Computed values

Within GGA-PBEsol, Sb substituting for Cu in GeCu2O4 in Fddd (1 in 8) is found to have a largest atomic spin magnetic moment of 0.531 Bohr magnetons.
Measurements on TiNiO3 (R-3) find an ordered moment of 2.2 μB (trigonal, for Ni, 4.2 K). Within r²SCAN, ilmenite TiNiO3 in R-3 (remark: not the ground state) is found to have a largest atomic spin magnetic moment of 1.611 Bohr magnetons.
Within HSE, TiBiSc2O6 in R3 is found to have a largest atomic spin magnetic moment of 0.515 Bohr magnetons.
Within GGA-PBEsol, substitutional carbon on the nitrogen site in Al3GaN4 in P-43m (substituted fraction x = 1/16) is found to have a largest atomic spin magnetic moment of 0.292 Bohr magnetons.
A neutral rubidium vacancy in rock salt RbBr in Fm-3m (32-atom host supercell) was studied in GGA-PBEsol, where its largest atomic spin magnetic moment equals 0.107 Bohr magnetons.
Within GGA-PBE, a neutral zirconium vacancy in ZrHfO4 in I41/a (24-atom host supercell) is found to have a largest atomic spin magnetic moment of 0.496 Bohr magnetons.
Within GGA-PBE, ZnMg3CoO5 in Imm2 is found to have a largest atomic spin magnetic moment of 2.554 Bohr magnetons and an alloy formation enthalpy from the Immm parent compounds CoZn4O5 and CoMg4O5 of -5.277 meV atom⁻¹.
Within GGA-PBE, a neutral Ba vacancy in cubic BaF2 in Fm-3m (24-atom cell) is found to have a largest atomic spin magnetic moment of 0.166 Bohr magnetons.
Measurements on CrSiTe3 (R-3) find an ordered moment of 2.86 μB (layered rhombohedral, single crystal, for Cr, 2 K, dc magnetization). CrSiTe3 in R-3 was studied in GGA-PBE, where its largest atomic spin magnetic moment equals 2.822 Bohr magnetons.
Within GGA-PBEsol, a neutral F interstitial in AlF3 in Pm-3m (32-atom cell) is found to have a largest atomic spin magnetic moment of 0.703 Bohr magnetons.
Experimentally, NiYO3 (monoclinic distorted perovskite, insulating state, P21/c) has an ordered moment of 0.7 μB (powder, for Ni). orthorhombic NiYO3 was studied in HSE, where its largest atomic spin magnetic moment equals 1.182 Bohr magnetons.
Al16As4PN11 in I-42m was studied in GGA-PBE (remark: doubtful: the moment doesn't fit the electron count, so bands are partly filled on this k-mesh), where its largest atomic spin magnetic moment equals 0.029 Bohr magnetons.
A two-dimensional structure of FeBr3 in R-3 (2 layers thick) was studied in GGA-PBE, where its largest atomic spin magnetic moment equals 3.713 Bohr magnetons.
Within GGA-PBEsol, substitutional gallium on the lead site in tetragonal TiPbO3 in P4mm (dopant: Ga, 12.5%) (remark: doubtful) is found to have a largest atomic spin magnetic moment of 0.369 Bohr magnetons.
Within rev-vdW-DF2, substitutional indium on the molybdenum site (next to 6 S) in Mo3TaS5Se3 in P3m1 (dopant: In, 11.1%) (remark: doubtful) is found to have a largest atomic spin magnetic moment of 0.051 Bohr magnetons.
Within GGA-PBE, substitutional nitrogen on the sulfur site in rock salt BaS in Fm-3m (dopant: N, 12.5%) (remark: doubtful) is found to have a largest atomic spin magnetic moment of 0.854 Bohr magnetons.
Experimentally, FeGaO3 (Pna21) has an ordered moment of 4.5 μB (for Fe, Fe2 site). LiNbO3-type FeGaO3 was studied in GGA-PBE (remark: not the ground state), where its largest atomic spin magnetic moment equals 3.980 Bohr magnetons.
a huebnerite WMnO4(001) slab (5.0 Å thick) was studied in GGA-PBE, where its largest atomic spin magnetic moment equals 4.464 Bohr magnetons.
Within GGA-PBEsol, a sheet of MgFeClBr3 is found to have a largest atomic spin magnetic moment of 3.454 Bohr magnetons.
Within GGA-PBEsol, substitutional tellurium on the iodine site in KI in Pm-3m (substituted fraction x = 1/16) (remark: doubtful) is found to have a largest atomic spin magnetic moment of 0.546 Bohr magnetons.
Substitutional zinc on the gallium site in AlGaO3 in R32 (substituted fraction x = 1/8) was studied in GGA-PBE, where its largest atomic spin magnetic moment equals 0.095 Bohr magnetons.
Measurements on EuPd2 (Fd-3m) find an ordered moment of 7 μB (single crystal, for Eu, magnetization). Within GGA-PBE, EuPd2 in Fd-3m is found to have a largest atomic spin magnetic moment of 6.727 Bohr magnetons.
A neutral native manganese interstitial in pyrochlore Mn2In2O7 (44-atom host supercell) was studied in GGA-PBE (remark: doubtful), where its largest atomic spin magnetic moment equals 3.039 Bohr magnetons.
a GdNaSSe(11-20) slab in R3m (6.1 Å thick) was studied in GGA-PBEsol, where its largest atomic spin magnetic moment equals 6.769 Bohr magnetons.
a PaBr4(101) slab in I41/amd (5.9 Å thick) was studied in GGA-PBEsol, where its largest atomic spin magnetic moment equals 0.880 Bohr magnetons.
Within PBE+U, the (001) surface of NiWO4 in P2/c (9.9 Å film) is found to have a largest atomic spin magnetic moment of 1.785 Bohr magnetons.
Within GGA-PBE, substitutional selenium on the nitrogen site (site 1 of 2) in beta-Si3N4 in P63/m (substituted fraction x = 1/16) is found to have a largest atomic spin magnetic moment of 0.050 Bohr magnetons.
Measurements on FeNaO2 (β, Pna21) find an ordered moment of 4.2 μB (for Fe, 290 K). gamma-FeNaO2 was studied in r²SCAN, where its largest atomic spin magnetic moment equals 3.787 Bohr magnetons.
A neutral indium-on-antimony antisite in InSb in P3m1 (36-atom host supercell) was studied in LDA, where its largest atomic spin magnetic moment equals 0.000 Bohr magnetons.
In the lab, Rb3Mn2Cl7 (I4/mmm) shows an ordered moment of 4.2 μB (Sr3Ti2O7 type, for Mn, along c, grown from the melt, neutron diffraction). Within TPSS, Rb3Mn2Cl7 in I4/mmm is found to have a largest atomic spin magnetic moment of 4.519 Bohr magnetons.
Within GGA-PBE, a neutral Sc vacancy in rock-salt ScN in Fm-3m (32-atom cell) is found to have a largest atomic spin magnetic moment of 0.098 Bohr magnetons.
Within GGA-PBEsol, Cs2NaCoF6 in R-3m is found to have a largest atomic spin magnetic moment of 2.986 Bohr magnetons.